{"formula": "BiAsO4", "sg": "P21/m", "xc": "PBE", "theoretical band gap [eV]": 3.55}
{"formula": "SnNb2O6", "sg": "C2/c", "xc": "HSE06", "theoretical band gap [eV]": 2.45, "lab value": "optical gap 2.3 eV (powder, diffuse reflectance)"}
{"formula": "RbFeBeAs2", "sg": "Pmmn, no. 59", "xc": "r2SCAN+rVV10", "theoretical band gap [eV]": 0.00}
{"formula": "SiC", "sg": "Cmc21, no. 36", "xc": "HSE06", "theoretical band gap [eV]": 3.45, "lab value": "SiC (4H, P63mc): band gap 3.3 eV"}
{"formula": "Pb2MgTeO6", "sg": "R3, no. 146", "xc": "r2SCANh", "theoretical band gap [eV]": 4.10}
{"formula": "FeO", "sg": "P21/m, no. 11", "xc": "r2SCAN+U", "theoretical band gap [eV]": 0.92}
{"formula": "Pd3Bi", "sg": "I4/mmm, no. 139", "xc": "r2SCAN", "theoretical band gap [eV]": 0.00}
{"formula": "BaMgF4", "sg": "Cmc21", "xc": "r2SCAN", "theoretical band gap [eV]": 8.00, "lab value": "optical gap 9.5 eV (absorption onset from transmission and excitation spectra)"}